Calculated properties

When KO₃Br (112̄0) (space group No. 160) (film thickness 6.0 Å) is calculated with PET-OMat-S (machine-learned potential), the surface energy is 0.10 J/m². When baddeleyite-type titanium dioxide (001) (space group No. 14) (film thickness 10.0 Å) is calculated with PBE, the electron affinity is 4.93 eV. In experiments on TiO2 (phase not stated), the electron affinity is 4.2 eV (approximate, solar cell photoanode). When chalcopyrite CuGaSe2 (space group I-42d) is calculated with PBE, the lattice constant a is 5.693 Å and the lattice constant c is 11.27 Å. Experimentally, CuGaSe2 (I-42d) has a = 5.614, c = 11.03 Å (chalcopyrite, 298 K). When an isolated sheet of Mg₂BrCl₃ is calculated with r2SCAN, the mean distance to the nearest neighbour is 2.479 Å, the height between the outermost atoms is 3.718 Å, the lattice constant a is 3.649 Å, the lattice constant b is 6.290 Å, the mean distance from Cl to its 2 nearest neighbours is 2.547 Å and the mean distance from Br to its 2 nearest neighbours is 2.511 Å. When AlGa₃As₂P₂ (010) (space group No. 8) (film thickness 5.9 Å) is calculated with HSE06@PBE, the ionization energy is 5.72 eV. When nickel-site copper (Cu_Ni) in Ni₂ThB₂C (space group No. 139) (1 out of 10) is calculated with r2SCAN, the density of states within about 0.4 eV of the Fermi level is 0.486 states/eV per atom. We ran r2SCAN on arsenic-site selenium (Se_As) (next to 3 Ga and 1 In) in GaIn₃P₂As₂ (space group No. 160) (1 out of 8) (remark: doubtful) and found that its lattice constant c is 40.95 Å. We ran r2SCAN on a neutral bismuth antisite on the arsenic site (Bi_As) in InBiAsSb (space group No. 160) (supercell of 28 atoms) and found that its density of states within about 0.4 eV of the Fermi level is 0.521 states/eV per atom. When nickel (111) (space group No. 225) (film thickness 6.0 Å) is calculated with PW91, the work function is 5.08 eV. Experiment gives it a work function of 5.35 eV (fcc, (111) face). When ZrSn₂PtSe₈ (zirconium tin platinum selenide) (space group No. 10) is calculated with r²SCAN+D3(BJ), the mean spacing of the layers is 6.182 Å. When a slab cut parallel to the (112̄0) plane of B₂NP (ca. 7 Å thick, in the ordered crystal's own setting, outermost P sites occupied by As) is calculated with PBEsol, the electron affinity is 4.64 eV. When a slab cut parallel to the (0001) plane of Ag-Mg compound AgMg₃ (thickness of about 12 Å, with substitution of the outermost Ag by Zn) is calculated with PBE, the work function is 3.40 eV. We ran SevenNet-0 (machine-learned potential) on SnSi₂Ge₃ (space group No. 119) and found that its elastic constant C44 is 18.44 GPa, its Poisson's ratio (Hill average) is 0.352, its Vickers hardness (empirical estimate) is 2.857 GPa, its longitudinal speed of sound in a polycrystal is 4.282 km/s, its transverse speed of sound in a polycrystal is 2.048 km/s and its elastic Debye temperature is 237.4 K. We ran r2SCAN on gallium-site cadmium (Cd_Ga) (site 3 of 3) in GaAlAs₂ (gallium aluminum arsenide) (space group No. 156) (1 out of 9) and found that its theoretical gap between filled and empty levels is 0.000 eV. When TaWSi₄ (tantalum tungsten silicide) (space group No. 2) is calculated with PBEsol, the elastic Debye temperature is 581.8 K. When SnAl₂Ga₄Li₄Ge (space group No. 8) is calculated with PBEsol, the density of states within about 0.4 eV of the Fermi level is 0.273 states/eV per atom and the energy of mixing from Li2Ga2AlGe and Li2Ga2AlSn in the P1 structure is 3.037 meV/atom. We ran LDA on an isolated sheet of NiO₈ICl (space group No. 146) (layer count 1) and found that its magnetic moment is 0.18 μB per atom. When Cd2Bi2O4BrCl (space group Pm) is calculated with PBE+D3(BJ), the density is 6.930 g/cm³, the mean distance to the nearest neighbour is 2.275 Å, the lattice constant a is 6.258 Å, the lattice constant b is 4.200 Å, the lattice constant c is 7.618 Å and the β of the conventional cell is 100.3 °. We ran r2SCAN on ZrTiCN (space group No. 160) and found that its lattice constant a is 3.169 Å and its lattice constant c is 15.51 Å. We ran r2SCAN on a neutral V vacancy in TiVSi4 (space group P2/c) (24-atom cell, from the pure elements) (remark: doubtful: it includes the strain energy of another functional's geometry) and found that its formation energy is 3.29 eV. When RbKAl₂F₈ (rubidium potassium aluminum fluoride) (space group No. 65) is calculated with PBEsol, the density is 3.377 g/cm³, the mean distance to the nearest neighbour is 1.986 Å, the lattice constant a is 7.213 Å, the lattice constant b is 7.214 Å, the lattice constant c is 6.247 Å and the mean distance from K to its 8 nearest neighbours is 2.881 Å. When a (010) slab of SnSi₃ (tin silicide) (space group No. 42) (H-passivated thin film, t = 14.4 Å) is calculated with PBE, the electron affinity is 3.82 eV. We ran PBEsol on a (010) slab of Be-V-Mn compound BeVMn (space group No. 40) (film thickness 3.9 Å) (remark: doubtful) and found that its mean distance to the nearest neighbour is 2.165 Å, its distance between the film's outermost nuclei is 2.801 Å and its shortest distance between two atoms is 2.153 Å. When HfTi₄N₅ (hafnium titanium nitride) (space group No. 12) is calculated with LAK, the density of states within about 0.4 eV of the Fermi level is 0.405 states/eV per atom.